calcium metaborate (P6₃, no. 173) by r2SCAN → V/N 8.9 Å^3/atom [experiment: CaB2O4 (Pccn): volume 10.35 Å³/atom (diffraction)]
LiTiO2 (Cm) by r2SCAN → V/N 9.1 Å^3/atom
AlB₂O₄(OH) (P2₁/c, no. 14) by r2SCAN → V/N 7.3 Å^3/atom
TiTaBi2 (P4/nmm) by r2SCAN+rVV10 → V/N 24.4 Å^3/atom
Ti₂TaVN₆ (P4mm, no. 99) by r2SCAN → V/N 14.2 Å^3/atom
ZrNb4N6 (P6322), no spin by r2SCAN → V/N 11.4 Å^3/atom
Fe₉Sn (P4/mmm, no. 123) by r2SCAN → V/N 12.8 Å^3/atom
BiSbS (Cm, no. 8) by r2SCAN+rVV10 → V/N 28.4 Å^3/atom
bismuth monosulfide (P-3m1, no. 164) by optB86b-vdW → V/N 27.4 Å^3/atom
CoNbF₆ (P-1, no. 2) by r2SCAN+U → V/N 13.8 Å^3/atom
Mg₃Co₃In₄ (Im-3m, no. 229) by r2SCAN → V/N 19.3 Å^3/atom
Sc2Re (C2/m) by r2SCAN → V/N 19.8 Å^3/atom
calcium scandate (Pnma, no. 62) by HSE06 → V/N 11.7 Å^3/atom [experiment: volume 12.20 Å³/atom (diffraction)]
Be4Ga2Ge3SiN10 (C2) by r2SCANh → V/N 9.4 Å^3/atom
yttrium sesquicarbide (C2/m, no. 12) by r2SCAN → V/N 14.1 Å^3/atom
Ni₃Ga₂Sb₄ (P-3m1, no. 164) by r2SCAN+rVV10 → V/N 19.3 Å^3/atom
CdAl₃Sb₅ (P-4, no. 81) by r2SCAN+rVV10 → V/N 31.9 Å^3/atom
MoNi₄P (P2₁/m, no. 11) by r2SCAN → V/N 11.3 Å^3/atom
HgFeMoO₄ (I-4m2, no. 119) by r2SCAN+U → V/N 22.8 Å^3/atom
VCr3Ni3 (P21/m) by r2SCAN → V/N 11.8 Å^3/atom
CaMo₃N₅ (Pma2, no. 28), non-spin-polarized by r2SCAN → V/N 11.9 Å^3/atom
Ca₂SnS₄ (Fddd, no. 70) by r2SCAN+rVV10 → V/N 26.4 Å^3/atom
Sc₈Ti₁₀N₂₁ (C2/m, no. 12) by r2SCAN → V/N 11.1 Å^3/atom
LaCo₂ (I4₁/amd, no. 141) by r2SCAN → V/N 19.5 Å^3/atom
Ag6O(SeO4)2 (Fm-3m) by HSE06 → V/N 15.3 Å^3/atom
NiCoIr₂O₆ (Pmn2₁, no. 31) by r2SCAN+U → V/N 10.2 Å^3/atom
Sr₆Ge (C2/m, no. 12) by r2SCAN → V/N 46.6 Å^3/atom
hexagonal Sb₂Te (P-3m1, no. 164) by r2SCAN+rVV10 → V/N 31.8 Å^3/atom
CuBi₃ (P-3, no. 147) by r2SCAN+rVV10 → V/N 29.3 Å^3/atom
Co₃Cu₅ (P4/mmm, no. 123) by PBEsol → V/N 11.0 Å^3/atom
Co₁₈Ni₈Sn (Im-3m, no. 229) by r2SCAN → V/N 11.3 Å^3/atom
Ag2MnSe3S (P63/mmc) by r2SCAN+rVV10 → V/N 21.6 Å^3/atom